Simulation summary

orthorhombic La3LuSe6 (Pnnm), on the r2SCAN+rVV10 structure by r²SCANh -> calculated band gap Eg 1.17 eV; vs lab value: band gap = 1.26 eV (powder, diffuse reflectance)
half-Heusler titanium cobalt antimonide by revPBE+D3 -> Ti spin moment 0.00 μB, Co spin moment 0.00 μB
cerussite (lead carbonate) (Pnma) by GGA-PBE -> enthalpy of formation -1.39 eV per atom; vs lab value: formation enthalpy = -699.1 kJ/mol (orthorhombic, 298 K)
K2CuIn3Se6 (C2/c), on the r2SCAN+rVV10 structure by HSE -> calculated band gap Eg 1.84 eV
monoclinic CaB3O3(OH)5·4H2O (P21/c) by rev-vdW-DF2 (remark: it relaxed far from the starting structure) -> effective isotropic shear modulus μ 16.3 GPa, orientation-averaged Young's modulus 42.1 GPa, Poisson coefficient ν in the isotropic approximation 0.293, elastic constant C11 64.4 GPa, elastic constant C12 20.0 GPa, elastic constant C13 19.3 GPa
BaZnF4 (Cmc21) by revPBE+D3 -> elastic constant C33 73.0 GPa, elastic constant C44 14.3 GPa, elastic constant C66 25.3 GPa
pyrite-type cobalt diselenide by rev-vdW-DF2 -> net magnetic moment μ 0.03 Bohr magnetons per atom
beta-Ti3Au (Pm-3n) by HSE -> mean atomic volume 16.4 Å3/atom; vs lab value: volume = 16.54 Å³/atom (diffraction)
rock-salt ZrN (Fm-3m) by optB88-vdW -> bulk modulus 255 GPa; vs lab value: bulk modulus = 216 GPa (single crystal, from measured single-crystal elastic constants)
hexagonal MnPtGa (P63/mmc) by RPBE -> mean atomic volume 15.6 Å3/atom; vs lab value: volume = 15.08 Å³/atom (diffraction)
LiGaS2 (Pna21) by r²SCAN -> unit-cell parameter a 6.532 Å, unit cell dimension b 7.870 Å, c-axis lattice parameter 6.244 Å; vs lab value: a = 6.516, b = 7.864, c = 6.221 Å (powder X-ray diffraction, on the paper's own axes)
monoclinic Bi2Mo2O9 (P21/c) by HSE (remark: the highest of several in any direction) -> zone-centre longitudinal optic mode frequency 973 cm⁻¹
hexagonal close-packed osmium by rVV10 -> mean atomic volume 14.7 Å3/atom; vs lab value: volume = 13.99 Å³/atom (diffraction)
orthorhombic YNiGe3 (Cmmm) by revTPSS -> mean atomic volume 17.6 Å3/atom
monoclinic iodine monochloride (ICl) (P21/c) by GGA-PBEsol -> unit-cell parameter a 12.394 Å, unit cell dimension b 4.331 Å, c-axis lattice parameter 11.692 Å, unit cell parameter beta 114.00 deg
Ca3Fe2Si3O12 (Ia-3d) by RPBE -> enthalpy of formation -2.38 eV per atom; vs lab value: formation enthalpy = -5775 kJ/mol, or -2.9929 eV/atom (andradite, 298 K)
C14 HfAl2 (P63/mmc) by GGA-PBEsol -> enthalpy of formation -0.45 eV per atom
C15 ScAl2 (Fd-3m) by GGA-PBE -> unit-cell parameter a 7.585 Å; vs lab value: a = 7.58 Å (powder XRD)
K2Mg(CO3)2 (R-3m) by HSE -> bulk modulus 55 GPa; vs lab value: bulk modulus = 57 GPa (single crystal, synchrotron single-crystal XRD in a diamond-anvil cell)
C15 NbCo2 by GGA-PBE -> enthalpy of formation -0.16 eV per atom; vs lab value: formation enthalpy = -13.7 kcal/mol, or -0.198 eV/atom (298 K)
cubic trimanganese silicide (Mn3Si) (Fm-3m) by GGA-PBE -> unit-cell parameter a 5.642 Å; vs lab value: a = 5.722 Å (BiF3 type, superstructure cell)
monoclinic aluminium chloride (AlCl3) (C2/m) by r²SCAN -> cohesive energy (Ec) 3.65 eV per atom; vs lab value: cohesive energy = 3.59 eV per atom (heats of formation)
niobium tin carbide MAX phase by MS2 -> mean atomic volume 15.8 Å3/atom
Heusler Cu2MnIn by GGA-PBEsol -> enthalpy of formation 0.12 eV per atom